Calculated properties

Compound; Symmetry; Case; Theory; Remark; Result; expt.
PbCa2Ge2; P4/mbm; (211) surface plane; DFT (r2SCAN); -; work function 3.67 eV; -
Mo4Nb; C2/m; -; DFT (r2SCAN); -; formation energy -0.06 eV/atom; -
Sr2SiS4; P21/m; -; r2SCAN+rVV10; -; formation energy -1.84 eV/atom; -
antifluorite magnesium methanide; -; -; DFT (r2SCAN); -; "shear modulus 89 GPa; Young's modulus 205 GPa"; -
Cu3Mg2Ge; P63/mmc; -; r2SCAN, from the optical spectrum; -; plasma energy of the free electrons 5.30 eV; -
strontium dioxide; I4/mmm; -; r2SCANh; -; static dielectric constant 11.8; -
RhPbTe; P21/c; (010) surface plane; DFT (r2SCAN); -; surface energy 0.78 J/m2; -
GaMnLaO5; Pbam; -; Boltzmann equation in r2SCAN+U; -; "share of the lattice thermal conductivity that is tunnelling between modes at 300 K by the Boltzmann equation in r2SCAN+U 3.29 %; mean width of the phonons, as a share of their frequency, in r2SCAN+U at 300 K 1.3 %"; -
VSr2N3; C2/c; -; DFT (r2SCAN); -; "density 4.62 g/cm³; energy above competing phases -206 meV/atom; cohesive energy 5.13 eV/atom"; -
Sn2Zn2As3P; C2; temperature: 300; Boltzmann equation in PET-MAD, on a structure that the potential relaxed and DFT didn't; -; "mean lattice thermal conductivity at 300 K by the Boltzmann equation in a learned potential 18.42 W/(m K); lattice thermal conductivity in its best direction at 300 K by the Boltzmann equation in a learned potential 19.36 W/(m K); lattice thermal conductivity in its worst direction at 300 K by the Boltzmann equation in a learned potential 17.39 W/(m K); ratio of the best direction's lattice thermal conductivity to the worst's at 300 K by the Boltzmann equation in a learned potential 1.11; mean lattice thermal conductivity with one isotope of each element at 300 K by the Boltzmann equation in a learned potential 18.98 W/(m K); mean width of the phonons, as a share of their frequency, at 300 K by the Boltzmann equation in a learned potential 0.88 %"; ZnSnP0.5As1.5 (alloy, I-42d): thermal conductivity = 2.8 W/(m K) (300 K, flash thermal diffusivity)
Zr2YN3; P-3m1; spin-orbit: if heavy; isotropic Eliashberg theory in r2SCAN; -; superconducting temperature by isotropic Eliashberg theory 6.1 K; -
W2Ta; Fmmm; -; DFT (r2SCAN); -; formation energy -0.07 eV/atom; -
Sc4SbTe4; I4/m; spin-orbit: if heavy; Eliashberg theory (on r2SCAN's linear response, with PBEsol's spin-orbit correction); -; "superconducting temperature by isotropic Eliashberg theory 0.0 K; superconducting temperature by anisotropic Eliashberg theory in r2SCAN, with any correction for spin-orbit coupling 0.0 K; electron-phonon coupling λ 0.22; logarithmic mean energy of the phonons that couple in r2SCAN, with any correction for spin-orbit coupling 15.6 meV; Sommerfeld coefficient γ in r2SCAN, with any correction for spin-orbit coupling 8.89 mJ/(mol K²); product of λ and the phonons' mean square energy in r2SCAN, with any correction for spin-orbit coupling 77 meV²"; -
ZnLa3O; Imma; (031) surface plane; r2SCAN+rVV10; perhaps lowered by a distortion; surface energy 1.08 J/m2; -
Bi4Ti3O12; Aea2; -; DFT (r2SCAN); -; net magnetic moment 0.00 μB/atom; -
Mg3Y2; I4/mmm; -; DFT (r2SCAN); -; "shear modulus 28 GPa; Young's modulus 69 GPa"; -